Calculated properties

At the DFT (PBEsol) level, an atomically thin sheet of ScSbSTe$_{2}$ (R3m) (3 monolayers) (remark: doubtful) shows an electron work function of 3.30 eV.
At the DFT (PBE) level, an atomically thin sheet of YCBr shows an electron work function of 4.54 eV.
At the DFT (PBE) level, an atomically thin sheet of iron phosphorus trisulfide (FePS$_{3}$) (C2/m) (2 monolayers) shows an electron work function of 5.13 eV. In experiments on FePS3 (layered van der Waals crystal, C2/m), the work function is 4.9 eV ((001) face, UPS).
According to WC, the (001) surface of MnS2 (Pa-3) (5.4 Å film) has an electron work function of 4.66 eV.